Calculated properties

With PBEsol, we obtain for HfWGe2Si2 in C2 an E_f of -0.32 eV/atom. With LDA, we obtain for TiWCu₃Ni₃ in #25 (remark: doubtful: it includes the strain energy of another functional's geometry) an E_f of 0.10 eV/atom. With PBEsol, we obtain for cubic cesium manganese fluoride (remark: not the ground state; doubtful) an E_f of -2.52 eV/atom. With PBEsol, we obtain for PtIrNi₂Si₄ in #6 an E_f of -0.67 eV/atom. Calculations on SrSi2 in P-3m1 with MACE-MPA-0 (machine-learned potential) yield an E_f of -0.37 eV/atom. In the lab, SrSi2 (I41/amd) shows a formation enthalpy of -120.9 kJ/mol (298 K, Knudsen effusion mass spectrometry and weight loss). Calculations on In₃Cu₅O₄ in #5 with PBEsol+D3(BJ) (remark: doubtful: it includes the strain energy of another functional's geometry) yield an E_f of -0.32 eV/atom. With optB88-vdW, we obtain for NbTiV₂Si₄ in #47 (remark: doubtful: it includes the strain energy of another functional's geometry) an E_f of -0.25 eV/atom. Calculations on a sheet of WZrS₄ with MS2 (remark: doubtful: it includes the strain energy of another functional's geometry) yield an E_f of -1.05 eV/atom.